DFT results

WGeSi [I4mm], -1.5% biaxial strain in the (001) plane | GGA-PBEsol | unit cell dimension a 3.208 Å | lattice parameter c 8.070 Å | mass per unit volume 11.38 g/cm3 | mean nearest-neighbour (NN) spacing 2.619 Å | smallest first-neighbour distance of germanium 2.648 Å | longest Ge–X distance (X = first-shell neighbor) 2.667 Å
In2GaAlN4 [No. 6], +1% isotropic strain within the (010) plane | GGA-PBE | unit cell dimension a 5.523 Å | unit-cell parameter b 3.328 Å | lattice parameter c 5.924 Å | mass per unit volume 5.831 g/cm3 | mean nearest-neighbour (NN) spacing 2.000 Å | smallest first-neighbour distance of nitrogen 1.912 Å
strontium acetylide-II | GGA-PBE | unit cell dimension a 7.087 Å | unit-cell parameter b 4.436 Å | lattice parameter c 7.895 Å | mass per unit volume 3.151 g/cm3 | mean nearest-neighbour (NN) spacing 1.763 Å | β (conventional cell) 108.5 degrees [experiment: a = 7.045, b = 4.468, c = 7.684 Å (powder X-ray diffraction, on the paper's own axes); SrC2 (I4/mmm): density = 3.19 g/cm³ (pycnometry)]
SnSi2O6 [No. 5], 8 GPa | DFT-LDA | unit cell dimension a 7.791 Å | unit-cell parameter b 4.618 Å | lattice parameter c 5.448 Å | mass per unit volume 4.630 g/cm3 | mean nearest-neighbour (NN) spacing 1.649 Å | smallest first-neighbour distance of oxygen 1.600 Å
Ta3NbO10 [No. 38] | GGA-PBEsol | unit cell dimension a 7.141 Å | unit-cell parameter b 7.150 Å | lattice parameter c 9.480 Å | mass per unit volume 5.460 g/cm3 | mean nearest-neighbour (NN) spacing 1.870 Å | smallest first-neighbour distance of tantalum 1.867 Å
shandite-type Ni3Sn2S2 [No. 166], 5 GPa | GGA-PBEsol | unit cell dimension a 5.310 Å | lattice parameter c 12.89 Å | mass per unit volume 7.556 g/cm3 | mean nearest-neighbour (NN) spacing 2.299 Å | smallest first-neighbour distance of sulfur 2.160 Å | longest S–X distance (X = first-shell neighbor) 2.160 Å [experiment: Ni3Sn2S2 (rhombohedral, R-3m) at ambient pressure: density = 6.97 g/cm³ (calculated from X-ray cell); Ni3Sn2S2 (shandite, rhombohedral, R-3m) at ambient pressure: a = 5.468, c = 13.192 Å (293 K, hexagonal setting, powder XRD)]
MgCdGeSiO6 [R3] | r²SCAN | unit cell dimension a 4.949 Å | lattice parameter c 14.23 Å | mass per unit volume 5.505 g/cm3 | mean nearest-neighbour (NN) spacing 1.872 Å | smallest first-neighbour distance of magnesium 2.043 Å | longest Mg–X distance (X = first-shell neighbor) 2.220 Å
CdZnSeTe [Pmm2], +2% biaxial strain in the (001) plane | DFT-LDA | unit cell dimension a 4.281 Å | unit-cell parameter b 4.331 Å | lattice parameter c 5.845 Å | mass per unit volume 5.889 g/cm3 | mean nearest-neighbour (NN) spacing 2.540 Å | smallest first-neighbour distance of selenium 2.478 Å
In3AlO6 [No. 146], +0.8% isotropic strain within the (0001) plane | GGA-PBE | unit cell dimension a 5.435 Å | lattice parameter c 14.17 Å | mass per unit volume 6.426 g/cm3 | mean nearest-neighbour (NN) spacing 2.025 Å | smallest first-neighbour distance of oxygen 1.943 Å | longest O–X distance (X = first-shell neighbor) 2.317 Å
SnGeSi4N8 [R3m] | GGA-PBE | unit cell dimension a 5.702 Å | lattice parameter c 14.27 Å | mass per unit volume 5.154 g/cm3 | mean nearest-neighbour (NN) spacing 1.882 Å
Nd3Mn9Si2Sb3 [No. 189] | GGA-PBE | unit cell dimension a 9.550 Å | lattice parameter c 3.788 Å
Mn2IrCoGe2 [No. 187], -1% isotropic strain within the (0001) plane | GGA-PBEsol | unit cell dimension a 4.107 Å | lattice parameter c 5.203 Å | mass per unit volume 11.06 g/cm3 | mean nearest-neighbour (NN) spacing 2.411 Å | smallest first-neighbour distance of manganese 2.490 Å | longest Mn–X distance (X = first-shell neighbor) 2.732 Å